Calculated properties

Crystal; Space group; Case; Method; Result; expt.
trigonal LaScMn2O6; P-3m1; -; MACE-MPA-0 (machine-learned potential); bulk modulus 146 GPa; -
tetragonal ordered In0.5Ga0.5N; P4/mmm; at p = 10 GPa; PBEsol+D3(BJ); volume 10 Å³/atom; -
orthorhombic NbW3S8; Pmm2; at p = 8 GPa; PBE+D3(BJ); volume 16 Å³/atom; -
TaW2Mo3; Pm; -; EAM (force field); "shear modulus (Hill average) 123.2 GPa; Young's modulus (Hill average) 320.8 GPa"; -
tetragonal Ga2AlPAs2; I-4m2; under uniaxial strain of +1.5% in the [100] direction; PBEsol; volume 22 Å³/atom; -
tetragonal B2SbAs; P-4m2; -; PBEsol; volume 16 Å³/atom; -
orthorhombic GaAlNSb; Pmm2; -; BLYP; "density of states within about 0.2 eV of the Fermi level 0.320 states/eV per atom; mean Fermi velocity 7.323 10⁵ m/s"; -
tetragonal zirconium orthosilicate; P-42_1m; -; r2SCAN+D3(BJ)-ATM; formation energy -3.1 eV/atom; ZrSiO4 (zircon, I41/amd): formation enthalpy -2033.4 kJ/mol (298 K)
monoclinic ZrPtS4; P2/m; -2% biaxial strain parallel to (100); PET-MAD-S 1.6+D3(BJ) (machine-learned potential); volume 20 Å³/atom; -
Ti3SiO8; P2/m; -; PBE; mean distance from the Ti site to its 6 nearest neighbours 1.966 Å; -
trigonal SiH; P-3m1; -3% biaxial strain parallel to (0001); rev-vdW-DF2; volume 16 Å³/atom; unstrained SiH (P-3m1): volume 17.15 Å³/atom (diffraction)
tetragonal NbW2Ge3Si3; I4mm; +2% biaxial strain parallel to (100); LDA; density of states within about 0.2 eV of the Fermi level 0.265 states/eV per atom; -